Calculated properties

According to PET-OMAD-S (machine-learned potential), Sn3Si5 in P3m1 has a volume of 25.0 Å³ per atom.

At the CHGNet 0.3.0 (machine-learned potential) level, WTiO5 in I4mm (under an applied pressure of 10 GPa) (remark: doubtful: it relaxed to a cell whose proportions differ from the given one's by over 8%) shows a volume of 16.1 Å³ per atom.

At the DFT-PBE level, Ni (nonmagnetic calculation) shows a volume of 10.8 Å³ per atom. Experimentally, Ni (Fm-3m) has a volume of 10.94 Å³/atom (diffraction).

According to r2SCAN+rVV10, lonsdaleite (C) in P63/mmc has a volume of 5.7 Å³ per atom. In experiments on it, the volume is 5.66 Å³/atom (diffraction).

According to TPSS, Mg2Si in Fm-3m has a volume of 21.4 Å³ per atom. Measurements on it find a volume of 21.22 Å³/atom (diffraction).

According to DFT-PBEsol, fluorite-type CuAl2 has a volume of 15.7 Å³ per atom. As measured, CuAl2 (I4/mcm) has a volume of 14.96 Å³/atom (diffraction).

According to PET-MAD-S 1.6 (machine-learned potential), MgSrSe2 in R-3m (-2.25% biaxial strain parallel to (0001)) has a volume of 24.6 Å³ per atom.

According to WC, PbSbAsO6 in P312 (+1% biaxial strain parallel to (0001)) has a volume of 14.1 Å³ per atom.